Calculated properties

HSE06 predicts that TlBiSe$_2$ in P$\bar{3}$m1, trigonal has a calculated smallest valence-to-conduction band separation at the same k-point of 0.40 eV. HSE06 gives ordered Zr$_{0.5}$Ti$_{0.5}$O$_2$ in I4$_1$/a, tetragonal a calculated smallest valence-to-conduction band separation at the same k-point of 5.03 eV. When Zr0.5Ti0.5O2 (alloy, Pbcn) is measured, the band gap is 3.65 eV (diffuse reflectance at room temperature). HSE06 predicts that CaSiN2 in Pbca has a calculated smallest valence-to-conduction band separation at the same k-point of 4.86 eV. In experiments on it, the optical gap is 4.16 eV (orthorhombic, powder, diffuse reflection spectrum). HSE06 gives GaAlTeO$_6$ in P$\bar{3}$1c, trigonal a calculated smallest valence-to-conduction band separation at the same k-point of 4.02 eV, a calculated band gap including spin-orbit coupling of 3.99 eV, a density of 5.95 g cm⁻³ and a formation energy with respect to competing phases of 90 meV atom⁻¹. HSE06 gives SnC$_2$NH$_8$I$_2$Br in P1, triclinic a calculated smallest valence-to-conduction band separation at the same k-point of 1.33 eV. HSE06 gives TiPtSi in F$\bar{4}$3m, cubic a calculated smallest valence-to-conduction band separation at the same k-point of 2.65 eV. HSE06 predicts that Sr$_2$BeSi$_2$O$_7$ in P$\bar{4}$2$_1$m, tetragonal has a calculated smallest valence-to-conduction band separation at the same k-point of 7.00 eV. HSE06 predicts that Li2TiS3 in P-1 has a calculated smallest valence-to-conduction band separation at the same k-point of 1.79 eV.